First-principles data

Crystal & Symmetry & Case & Theory & Remark & Result & experiment \\
\hline
CuInO$_{2}$ (copper indium oxide) & R3m, No. 160 & (11-20) facet, 3.5 Å thick layer & DFT (PBE) & - & surface formation energy 0.52 J/m2 & - \\
Li2HfO3 & C2/m & - & DFT-LDA & - & enthalpy of formation -3.14 eV/atom & Li2HfO3 (monoclinic, C2/c): formation enthalpy -1774 kJ/mol (298 K) \\
VSe$_{2}$ (vanadium(IV) selenide) & P-3m1, No. 164 & freestanding sheet, 1 ML & PBE+D3(BJ) & not the ground state & WF 4.95 eV & VSe2 (P-3m1): work function 5 eV (film, 1 layer, 300 K, synchrotron photoemission) \\
LuF3 & P-3m1 & (11-20) surface, 7.7 Å film & PET-OMat-S (machine-learned potential) & - & surface formation energy 0.43 J/m2 & - \\
ZrTiSi2 & Pmn21 & (010) surface, 6.7 Å film & DFT-LDA & - & mean density of states in a window of roughly ±0.2 eV centred on E$_{F}$ 0.561 states/eV per atom & - \\
hexagonal lanthanum sesquioxide & - & Y$_{\mathrm{La}}$ defect, 1 out of 12 & DFT (PBEsol) & - & lattice constant a 3.889 Å; c-axis length 6.020 Å; mean dopant-site bond length (CN = 7) 2.410 Å; volumetric strain based on volume per atom -1.477 % & - \\
InGaPSb & P3m1 & (11-20) surface, 8.4 Å film & HSE06+D3(BJ) & - & theoretical band gap 1.73 eV & - \\
In$_{3}$NAs$_{2}$ (100) & Imm2, No. 44 & 4.0 Å thick layer & HSE03 & - & ionization potential (IP) 5.62 eV & - \\
TlGa$_{3}$Al$_{4}$ intermetallic & R-3m, No. 166 & - & MACE-MPA-0 (machine-learned potential) & - & Hill shear modulus 9.23 GPa; modulus of elasticity (Hill average) 26.02 GPa; C$_{11}$ 61.29 GPa; C$_{12}$ 39.98 GPa; C$_{13}$ 41.73 GPa; C$_{33}$ 59.35 GPa & - \\
platinum palladium nickel germanide PtPd$_{2}$NiGe$_{4}$ & Pm, No. 6 & - & DFT (PBE) & - & atomic volume 16.2 Å³ per atom & - \\
zirconium tin selenide ZrSnSe$_{4}$ & I-4, No. 82 & - & DFT (PBEsol) & - & theoretical band gap 0.82 eV & - \\
Hf$_{2}$SnSiO$_{8}$ & P-1, No. 2 & - & DFT (PBE) & - & atomic volume 11.5 Å³ per atom & - \\
indium gallium nitride InGa$_{2}$N$_{3}$ & I-4m2, No. 119 & - & DFT (PBEsol) & - & lattice constant a 3.282 Å; c-axis length 14.07 Å & - \\
ordered Sc$_{0.25}$In$_{0.75}$N & Pm, No. 6 & C$_{\mathrm{N}}$ defect (site 3 of 4), C doping level: 6.25% & r2SCAN meta-GGA & - & lattice constant a 5.689 Å; unit-cell edge length b 3.522 Å; c-axis length 6.169 Å; mean dopant-site bond length (CN = 4) 2.198 Å; volumetric strain based on volume per atom 0.679 % & - \\
BiSbSe$_{3}$ & R3m, No. 160 & freestanding sheet, number of layers: 2 & PBE+D3(BJ) & doubtful & electron affinity (EA) 4.96 eV & - \\
Ta$_{2}$Nb$_{2}$AsP$_{3}$ & Cm, No. 8 & neutral V$_{\mathrm{P}}$ defect (site 3 of 3), 24 atoms per supercell, pure elements as reference & DFT (PBE) & - & formation energy 4.37 eV & - \\